Computed values

- InBP2 (space group R3m), at 6 GPa: PBE+D3 atomic volume 17.0 Å³/atom
- intermetallic AuAgHg2 (space group Pmm2): PBEsol atomic volume 18.8 Å³/atom
- cubic perovskite LaAlO3, at 9 GPa: LDA atomic volume 10.1 Å³/atom; vs expt.: LaAlO3 (Pm-3m) at ambient pressure: volume 11.08 Å³/atom (diffraction)
- Zn3Sb2 (space group P42/nmc): r²SCAN near-Fermi-level density of states (DOS, window half-width ≈ 0.4 eV) 0.100 states/eV per atom
- lanthanum lead zirconium oxide La2PbZrO6 (space group R-3): PBE+U elastic-constant Debye temperature T_D 330.4 K
- scandium gallium aluminum nitride ScGa2Al2N5 (space group R3m), at 10 GPa: PBEsol dilatation ΔV/V -4.885 %
- Al3PAsSb (space group P3m1): PBEsol atomic volume 24.0 Å³/atom
- Zn2PCl (space group P3m1): PBE+D3(BJ) ΔH_f -0.42 eV atom⁻¹
- lithium gold antimonide LiAu2Sb2 (space group I4/mmm), at 1.5 GPa: r²SCAN atomic volume 24.3 Å³/atom
- intermetallic CuNi (space group P-6m2): PBE (remark: doubtful) near-Fermi-level density of states (DOS, window half-width ≈ 0.2 eV) 0.876 states/eV per atom, spin polarisation of the electronic states near the Fermi level -23.07 %, largest atomic spin magnetic moment 0.180 Bohr magnetons
- In2SiS (space group R3m): LDA near-Fermi-level density of states (DOS, window half-width ≈ 0.2 eV) 0.190 states/eV per atom, mean magnitude of the group velocity on the Fermi surface 3.802 10⁵ m/s
- magnesium cadmium sulfide Mg5Cd3S8 (space group P222), +1% uniaxial strain along [100]: HSE06@PBE theoretical bandgap 3.39 eV
- rock-salt HfC (space group Fm-3m): AM05 atomic volume 12.2 Å³/atom
- tungsten molybdenum selenide W3MoSe8 (space group Pmm2): PBE+D3(BJ) (remark: doubtful) CBM effective mass 0.69 m0
- 4H-Ge: PBE cell length a 4.067 angstrom, c-axis lattice parameter 13.33 angstrom, crystallographic density D_x 5.054 g/cm^3, average nearest-neighbour interatomic distance 2.489 angstrom; vs expt.: a = 3.99, c = 13.107 Å (4-layer polytype, powder X-ray diffraction refinement); Ge (fcc, Fd-3m): density 5.32 g/cm³ (293 K)
- PtCoNi2B2 (space group Fmm2), on the lattice of MnCoNi2B2: PBEsol total magnetic moment per atom 0.12 μB/atom